When chalcopyrite MgSiAs2 is calculated with HSE, the calculated band gap is 1.80 eV. When it is measured, the optical gap is 1.83 eV (at an unstated temperature). We ran DD-RSH-CAM with spin-orbit coupling on RbInO2 (space group R-3m) and found that its calculated band gap is 4.95 eV. We ran G0W0@HSE06 with spin-orbit coupling on alpha-Zn2V2O7 (start: HSE06) and found that its calculated band gap is 5.16 eV. When Na2USe3 (space group C2/m) is calculated with HSE, the calculated band gap is 2.20 eV.